InGa3Al2As6 in P3m1 (-0.5% biaxial strain in the (11-20) plane) was studied in HSE06@PBE, where its calculated direct band gap equals 1.029 eV.

ZrI4 in P-43m (-2% biaxial strain in the (001) plane) was studied in PBE0@PBE, where its calculated direct band gap equals 4.566 eV.

Within HSE06@PBE, In2GaAlS6 in Cm is found to have a calculated direct band gap of 2.465 eV.

Within PBE0@PBE, SrCa3Zn2As4 in Amm2 is found to have a calculated direct band gap of 1.765 eV.

Within GW (G₀W₀@PBE), hexagonal gallium monosulfide (initial structure: P63/mmc) is found to have a calculated direct band gap of 2.781 eV. In the lab, it shows a smallest direct gap of 3.1 eV (hexagonal layered).

antifluorite Mg2Ge in Fm-3m (on the lattice of Mg2Si) was studied in PBEsol (remark: doubtful: the gap is so narrow that the bands may be crossed or inverted), where its calculated direct band gap equals 1.135 eV. Experimentally, unstrained Mg2Ge (fluorite, Fm-3m) has a smallest direct gap of 1.6 eV (Γ15 to Γ1 transition, from optical spectra).

h-boron nitride in P63/mmc (uniaxially strained by +1.6% along [11-20]) was studied in GW (G₀W₀@PBE), where its calculated direct band gap equals 5.047 eV. In experiments on BN (hexagonal layered, P63/mmc), the smallest direct gap is 6.36 eV (film, 300 K, photocurrent excitation spectroscopy).

Within HSE06@PBE, GeO6Si2 in C2 (-1.5% equibiaxial strain in (100)) is found to have a calculated direct band gap of 6.480 eV.

MgZnCl4 in C2/m (+1.6% biaxial strain in the (100) plane) was studied in PBEsol+D3, where its calculated direct band gap equals 4.442 eV.

Within HSE06, SnO2 (tin(IV) oxide) in P3221 (keeping the TiO2 lattice) is found to have a calculated direct band gap of 3.515 eV. In the lab, unstrained SnO2 (rutile, P42/mnm) shows a band gap of 3.6 eV (single crystal).

Within LAK, CGeSi2 in P-4m2 is found to have a calculated direct band gap of 0.357 eV.

Within PBE, CdTe2Zn in P3m1 (-2.4% (0001) biaxial strain, out-of-plane dimension fixed) is found to have a calculated direct band gap of 0.704 eV.

Ga4Se3Te in P3m1 (under an applied pressure of 1 GPa) was studied in HSE06@PBE, where its calculated direct band gap equals 1.093 eV.

Within HSE06@PBE, InNbO4 (indium orthoniobate) in P-4m2 is found to have a calculated direct band gap of 4.378 eV.

Within AM05, AlInO3 in R3c (-0.8% equibiaxial strain in (0001)) is found to have a calculated direct band gap of 2.494 eV.

Within PBE0, ZnV2O6 (zinc metavanadate) in C2 is found to have a calculated direct band gap of 4.948 eV. As measured, ZnV2O6 (C2/m) has a smallest direct gap of 2.6 eV (powder, diffuse reflectance).

Si5Ge3 in P-43m (-1.2% biaxial strain in the (111) plane) was studied in GW (G₀W₀@PBE), where its calculated direct band gap equals 0.841 eV.

Within HSE06@PBE, AlGaO3 in R3 is found to have a calculated direct band gap of 5.812 eV. Measurements on AlGaO3 (alloy, R-3c) find a band gap of 6.45 eV (film, XPS energy-loss onset).

Within HSE06@PBE, Ge5Si3 in P3m1 (+1% equibiaxial strain in (0001)) is found to have a calculated direct band gap of 0.772 eV.

Ga2In2Se3Te in P3m1 was studied in HSE06@PBE, where its calculated direct band gap equals 0.755 eV.

A sheet of ScGe2SbS5 (-1% uniaxial strain along a shortest lattice vector) was studied in HSE06, where its calculated direct band gap equals 1.210 eV.

tetragonal barium metatitanate in P4mm (uniaxially strained by +1% along [100]) was studied in GW (G₀W₀@PBE), where its calculated direct band gap equals 3.639 eV. In experiments on unstrained BaTiO3 (P4mm), the smallest direct gap is 3.05 eV (298 K, optical absorption).

GeSeSnTe in R3m was studied in WC, where its calculated direct band gap equals 0.322 eV.

LiIO3 in P63 (+3% uniaxial strain along [0001], other dimensions held) was studied in HSE06, where its calculated direct band gap equals 5.020 eV.

Within HSE03, Mg2O6SiTi in Cm is found to have a calculated direct band gap of 5.185 eV.

Within PBEsol, ZrGe2SiO8 in C2 is found to have a calculated direct band gap of 4.304 eV.

Y2ScInN4 in Cm was studied in PBE0+D3(BJ)-ATM, where its calculated direct band gap equals 3.026 eV.

Within HSE06@PBE, MgGeN2 (magnesium germanium nitride) in P3m1 (under an applied pressure of 2 GPa) is found to have a calculated direct band gap of 1.555 eV. Experiment gives MgGeN2 (Pna21) a band gap of 4.28 eV (film, optical transmittance).

Within PBE, Li2O6PbW in P4/m is found to have a calculated direct band gap of 0.292 eV.

2H-molybdenum(IV) telluride in P63/mmc (under an applied pressure of 1 GPa) was studied in GW (G₀W₀@PBE), where its calculated direct band gap equals 1.311 eV. Experimentally, MoTe2 (P63/mmc) at ambient pressure has a smallest direct gap of 1.03 eV (room-temperature photoluminescence).

Within r2SCAN+D3(BJ), chalcopyrite zinc germanium diphosphide in I-42d (uniaxially strained by +1% along [001]) is found to have a calculated direct band gap of 1.726 eV. In experiments on unstrained ZnGeP2 (I-42d), the smallest direct gap is 2.39 eV (300 K, reflectance spectra).

Within PBE+D3, Si2CO6 in C2 (-1.2% uniaxial strain along [010]) is found to have a calculated direct band gap of 6.715 eV.